Compound	Space group	System	Theory	Remark	Result	experimental value
Al2CNZr4	P-3m1, no. 164	-	PET-OMAD-S (machine-learned potential)	-	bulk modulus K 124 GPa	-
Ca2SnZrO6	Fm-3m	at 15 GPa	rigid-ion Morse (force field)	without LO-TO splitting	highest Γ-point phonon frequency 1121 1/cm	-
Ga2Ge2Te5	P-3m1, no. 164	(0001)-plane biaxial strain: +3%	r²SCAN+rVV10	-	V/N 27.7 Å³ per atom	-
Ge3O8Si	P2, no. 3	biaxially strained by +1% in the (001) plane, cell otherwise fixed	GLLB-SC	-	harmonic mean of the directional hole effective masses 1.111 mₑ	-
PtS2	-	sheet, on the lattice of PtSe2	AM05	-	ionization potential (IP) 6.12 eV	-
O5SnW	Pm, no. 6	-	PET-OMat-S (machine-learned potential)	-	bulk modulus K 115 GPa	-
AgS2Ti	R3m, no. 160	-	SevenNet-l3i5 (machine-learned potential)	-	E_form -0.85 eV per atom	-
Bi2CdMn	P4/nmm, no. 129	-	PBEsol	not the ground state	E_form 0.28 eV per atom	-
Ti3Ta5C4	P3m1	-	r2SCAN	-	V/N 13.4 Å³ per atom	-
α-cristobalite GeO2	P41212	+0.8% biaxial strain in the (110) plane	PBE+D3(BJ)	-	V/N 14.5 Å³ per atom	unstrained GeO2 (P42/mnm): volume 9.22 Å³/atom (diffraction)
O6Sr2TiZr	I4/m, no. 87	uniaxial strain ε = -1.5% along [110]	PET-MAD-S 1.6+D3(BJ) (machine-learned potential)	-	V/N 12.6 Å³ per atom	-
Hf3MoN6WZr	R3, no. 146	(0001)-plane biaxial strain: +1.2%	MACE-MPA-0 (machine-learned potential)	-	V/N 11.7 Å³ per atom	-
alpha-NiS	P63/mmc	+2% biaxial strain in the (0001) plane	LDA	-	V/N 12.7 Å³ per atom	unstrained NiS (P63/mmc): volume 13.71 Å³/atom (300 K, diffraction)
NaLiBa2As2	P-62m	+1.5% biaxial strain in the (10-10) plane	PBE	-	V/N 30.0 Å³ per atom	-
NbO6Rb2Ta	Fm-3m, no. 225	-	revTPSS	-	E_form -2.49 eV per atom	-
AlC2Ga2	I4/mmm, no. 139	-	MACE-MPA-0 (machine-learned potential)	doubtful: it relaxed to a cell whose proportions differ from the given one's by over 8%	E_form 0.75 eV per atom	-
O3SrV	Pm-3m, no. 221	fixed SrMoO3 cell	RPBE	-	net spin moment 0.19 μB/atom	-
TlLuS2	R-3m	-	PBEsol	-	V/N 24.0 Å³ per atom	-
MgPtAgGa	F-43m	at 4 GPa	PBEsol	-	V/N 15.4 Å³ per atom	-
RuSi2	Fm-3m, no. 225	-	PBE	-	lowest Γ-point phonon frequency excluding acoustic modes (imaginary reported as negative) 247.2 1/cm	-
N8Nb7Zr	C2/m, no. 12	-	PET-OMAD-S (machine-learned potential)	-	bulk modulus K 290 GPa	-
CdSSeZn	Amm2, no. 38	fixed PbZnSSe cell	LDA	-	calculated band gap 0.00 eV	Cd0.5Zn0.5S0.5Se0.5 (wurtzite, P63mc): band gap 2.45 eV (film, 300 K, optical transmission)
GeNi2PtSi4	P2/m, no. 10	-	PBE	-	mean bond length between the Ge site and its 10 nearest neighbours 2.828 Å	-
YAlO3 (yttrium orthoaluminate)	Imma, no. 74	biaxially strained by +2% in the (001) plane, cell otherwise fixed	GLLB-SC	doubtful	harmonic mean of the directional hole effective masses 1.325 mₑ	-
Hf2ZrSiO8	Cm	at 10 GPa	PBE	doubtful	m_e* 2.60 mₑ	-
K2S6TaV	P4/mmm, no. 123	-	PBE	-	calculated band gap 0.00 eV	-
L10 InMg	-	-	PBE	-	lowest Γ-point phonon frequency excluding acoustic modes (imaginary reported as negative) 123.8 1/cm	-
MgW2	Fd-3m	-	r2SCAN	-	bulk modulus K 173 GPa	-
Al2In5P5Sb2	R3m, no. 160	-	PBEsol	-	E_form -0.18 eV per atom	-
Cd4HgS5	Cm	-	PBEsol	-	m_e* 0.08 mₑ	-
Heusler InMgNi2	Fm-3m, no. 225	-	MACE-MPA-0 (machine-learned potential)	-	bulk modulus K 106 GPa	-
Th2BiPTe2	P-4m2	-	LAK	doubtful: it includes the strain energy of another functional's geometry	E_form -1.00 eV per atom	-